Crystal & Symmetry & Case & Method & Remark & Result & measured \\
\hline
GaBrCl$_2$ & P1 & - & rVV10 & - & computed lowest direct bandgap 2.602 eV & - \\
Ga$_3$AlAs$_2$Bi$_2$ & Cmm2 & on the lattice of Ga3AlAs2Sb2 & LAK & doubtful: the gap is so narrow that the bands may be crossed or inverted & computed lowest direct bandgap 0.082 eV & - \\
FrK2I2Br & Cm & - & GGA-PBEsol & - & heat of formation -1.68 eV atom⁻¹ & - \\
Y3SeP2 & Immm & - & GGA-PBEsol & - & heat of formation -1.83 eV atom⁻¹ & - \\
ScGd$_3$O & Pm-3m & at 4.5 GPa & HISS & not the ground state & computed bandgap energy 0.00 eV & - \\
Ga$_3$In$_2$Sc$_2$N$_7$ & R3m & - & r²SCAN & - & density ρ 6.835 g/cm^3; mean nearest-neighbour (NN) spacing 2.194 angstrom; lattice parameter a 3.137 angstrom; cell length c 53.59 angstrom; average of the 6 shortest interatomic distances from the Ga site 2.162 angstrom & - \\
In$_3$RuMg$_2$ & R-3m & - & OFR2 & - & heat of formation -0.01 eV atom⁻¹ & - \\
Li$_5$Mg & P-62m & on the lattice of MgSn5 & SevenNet-0 (machine-learned potential) & without LO-TO splitting & top zone-centre optical mode 203 cm-1 & - \\
cubic ZnTe & - & - & LDA & - & computed bandgap energy 1.29 eV & band gap = 2.28 eV (zincblende, 300 K) \\
Al$_2$Ga$_2$As$_3$Sb & Cmm2 & +3% uniaxial strain along [010] & GFN1-xTB (tight binding) & - & lowest zone-center optical phonon frequency (negative if imaginary) 38.57 cm-1 & - \\
Pd$_3$PtW$_2$ & Pmm2 & - & LDA & doubtful: it includes the strain energy of another functional's geometry & heat of formation -0.20 eV atom⁻¹ & - \\
Mg4ZnSSeTe3 & Cm & - & HSE & - & computed bandgap energy 2.37 eV & - \\
K$_2$Cs$_2$SSe & R3m & - & r²SCAN+D4 & - & ⟨ε$_∞$⟩ 3.158; direction-averaged n(0) 1.777; birefringence Δn (n$_e$ − n$_o$) 0.000 & - \\
Pb$_3$BaS$_4$ & Cmmm & +1.6% uniaxial strain along [010], other dimensions held & HSE & - & computed lowest direct bandgap 1.431 eV & - \\
AlCoVLi & F-43m & - & GGA-PBEsol & - & computed bandgap energy 0.24 eV & - \\
AgLiPtSb & F-43m & - & vdW-DF3-opt2 & - & cell volume per atom 17.2 Å³/atom & - \\
InAuTeSe & P1 & - & LDA & - & computed bandgap energy 0.74 eV & - \\
GaPtHf & P-6m2 & - & PET-OMat-S (machine-learned potential) & - & cell volume per atom 17.4 Å³/atom & - \\
Cu$_3$ReV$_4$As$_4$ & I4mm & - & PET-MAD-S 1.6 (machine-learned potential) & - & isotropic shear modulus μ (Hill approximation) 44.83 GPa; Hill Young's modulus E$_H$ 122.2 GPa; highest zone-center phonon frequency of the computed cell 328.8 cm-1; Poisson's ratio (Voigt–Reuss–Hill average) 0.363; longitudinal wave speed c$_L$ in a polycrystal 4.954 km s⁻¹; polycrystalline transverse sound velocity 2.297 km s⁻¹ & - \\
KHS & P1 & - & HISS & - & cell volume per atom 21.5 Å³/atom & - \\
B1 HfN & - & +0.8% uniaxial strain along [111] & r²SCAN & - & computed bandgap energy 0.00 eV & unstrained HfN (Fm-3m): band gap = 0 eV (a metal, no gap) \\
TaHfSi$_2$CGe$_3$ & Cm & - & r²SCAN & - & computed bandgap energy 0.00 eV & - \\
WTiTa & Imma & on the lattice of ZrTiW & HISS & - & computed bandgap energy 0.00 eV & - \\
CdCu$_2$GeS$_2$Te$_2$ & C2 & - & GGA-PBEsol & - & heat of formation -0.27 eV atom⁻¹ & - \\
Zn$_3$MgGe$_4$O$_{12}$ & C2 & - & HSE & doubtful: it includes the strain energy of another functional's geometry & mixing enthalpy with respect to C2/c MgGeO$_3$ and C2/c ZnGeO$_3$ -1.918 meV atom⁻¹ & - \\
PbAl4Sb4S & R3m & - & HISS & - & computed lowest direct bandgap 1.439 eV; direction-averaged hole mass m$_h$ (harmonic mean) 0.279 m_e & - \\
Sn$_2$ZrSiO$_8$ & Cmm2 & - & MS0 & - & CBM effective mass 0.35 m_e & - \\
InGa4N5 & Imm2 & on the lattice of InAl4N5 & r²SCAN & - & computed lowest direct bandgap 1.745 eV & InGa4N5 (alloy, P63mc): band gap = 2.66 eV (film, 45 nm, band-edge photoluminescence peak) \\
beta-CuCNS & P6$_3$mc & - & r²SCAN & - & lattice parameter a 3.789 angstrom; cell length c 10.91 angstrom; density ρ 2.977 g/cm^3; mean nearest-neighbour (NN) spacing 1.469 angstrom; shortest Cu–X distance (X in the first shell) 1.884 angstrom; d$_{max}$ from Cu to its first coordination shell 1.884 angstrom & a = 3.856, c = 10.97 Å (β, 2H, single crystal, X-ray diffraction); CuCNS (orthorhombic, Pbca): density = 2.98 g/cm³ \\
NbZnF$_6$ & P312 & +0.8% biaxial strain in the (0001) plane & r²SCAN & - & lattice parameter a 4.998 angstrom; cell length c 4.767 angstrom; density ρ 4.385 g/cm^3; mean nearest-neighbour (NN) spacing 1.991 angstrom; shortest Nb–X distance (X in the first shell) 1.986 angstrom; d$_{max}$ from Nb to its first coordination shell 1.986 angstrom & - \\
BiSnCu & P6$_3$mc & - & r²SCAN & - & cell volume per atom 24.8 Å³/atom & - \\
ZnSrGeS$_4$ & I-4 & - & PET-OMat-S+D3(BJ) (machine-learned potential) & - & isotropic shear modulus μ (Hill approximation) 20.59 GPa; Hill Young's modulus E$_H$ 52.13 GPa; elastic constant C$_{11}$ 67.66 GPa; elastic constant C$_{12}$ 24.87 GPa; elastic constant C$_{13}$ 25.55 GPa; elastic constant C$_{33}$ 50.13 GPa & - \\